Simulation summary

We ran r2SCAN+D3 on BiMn₂O₅ (Pbam) and found that its elastic constant C33 is 296 GPa, its elastic constant C44 is 85.7 GPa and its elastic constant C66 is 73.0 GPa. Measurements on MgCr2O4 (Cmcm) find a bulk modulus of 185.4 GPa (with its pressure derivative fixed at 4, by x-ray diffraction under pressure). When CaTi2O4-type magnesium chromite is calculated with PBE+D3, the bulk modulus is 193 GPa. In the lab, PdS2 (Pbca) shows a formation enthalpy of -0.28 eV/atom (298 K). When orthorhombic palladium disulfide (Pbca) is calculated with HSEsol, the ΔEf is -0.4 eV atom⁻¹. We ran HSE06 on ilmenite NiTiO3 (R-3) and found that its calculated energy band gap is 4.4 eV.